Computed values

crystal & symmetry & system & lab value & functional & remark & work function φ [eV] \\
\hline
La2Sc2BiSb & I4mm & (100) surface, 6.8 Å film & - & GGA-PBEsol & - & 3.2 \\
intermetallic YRuSn2 & - & (001)-oriented film, thickness ≈ 11 Å, indices referred to the ordered cell & - & TM & - & 4.1 \\
intermetallic Y5NiAu4 & P4/mmm & (101) surface, slab thickness = 10.3 Å & - & r2SCAN+rVV10 & - & 3.7 \\
gold indium tin antimonide (Au4In2SnSb) & I4/mmm & (100) surface, slab thickness = 8.4 Å & - & HISS & doubtful & 4.4 \\
TaSi2C3 & Cmc21 & (010) surface, slab thickness = 8.5 Å & - & r2SCAN+rVV10 & - & 4.4 \\
Ag2TcI6 & R-3 & sheet, 2 layers & - & HSE & - & 6.0 \\
indium bismuth selenide (In3BiSe) & P21/m & (100) surface, slab thickness = 6.5 Å & - & r²SCAN & - & 4.2 \\
intermetallic ScHf4Rh5 & P4/mmm & (101) surface, slab thickness = 9.5 Å & - & GGA-PBEsol & - & 3.9 \\
Co (cobalt metal) & P6/mmm & (0001) surface, slab thickness = 10.4 Å & Co (hcp, P63/mmc): work function = 5.1 eV ((0001) face, 300 K, photoemission) & GGA-PBEsol & - & 4.3 \\
intermetallic MnFe2Ni & P3m1 & (11-20) surface, slab thickness = 7.3 Å & - & HSE12s & - & 3.8 \\
intermetallic VMo2 & C2/m & (001) surface, slab thickness = 17.4 Å & - & MGGAC & - & 4.7 \\
intermetallic Nb8Sn & I4/mmm & (100) surface, slab thickness = 9.8 Å & - & GGA-PBEsol & - & 3.9 \\